DFT results

NbW2MoS8 (Pmm2, No. 25), Br-for-S substitution (BrS) (next to 2 Mo and 1 W), 1 in every 32 substituted by DFT-r2SCAN → density of states N(E) averaged over approximately EF ± 0.4 eV 0.185 states/eV per atom
YCo4B (P6/mmm) by DFT-PBEsol → density of states N(E) averaged over approximately EF ± 0.4 eV 1.145 states/eV per atom, spin polarization around the Fermi energy -51.50 %, maximum site-projected spin moment 1.533 Bohr magnetons [expt.: ordered moment = 0.6 μB (powder, for Co, neutron diffraction)]